Simulation summary

LDA gives Ga-jadeite (NaGaSi2O6) ([100] axis strained by +2.25%, remaining dimensions unchanged) a calculated E_g (direct) of 3.915 eV.
In experiments on InP (P63mc), the band gap is 1.42 eV (nanostructure, 300 K, photoluminescence). GW (G₀W₀@PBEsol) predicts that hexagonal InP [No. 186] (under 10 GPa) has a calculated E_g (direct) of 2.095 eV.
HSEsol predicts that tetragonal HfTiS4 [No. 119] has a calculated E_g (direct) of 0.931 eV.
In the lab, LaAlO3 (R-3c) shows a band gap of 5.6 eV (single crystal, optical measurement). PBE+D3(BJ) gives rhombohedral perovskite LaAlO3 a calculated E_g (direct) of 3.902 eV.
As measured, Cs2SnCl6 (Fm-3m) has a band gap of 3.9 eV (vacancy-ordered double perovskite). r2SCAN gives vacancy-ordered double perovskite Cs2SnCl6 [Fm-3m] a calculated E_g (direct) of 3.097 eV.
HSE06@PBE predicts that rhombohedral InGaAl2O6 [No. 146] (uniaxial strain ∥ [0001]: +2.4%) has a calculated E_g (direct) of 4.693 eV.
HSE06@PBE gives BaI2 [P-3m1] a calculated E_g (direct) of 4.745 eV.
PBE0@PBE predicts that a two-dimensional crystal of CdBr2 has a calculated E_g (direct) of 5.277 eV.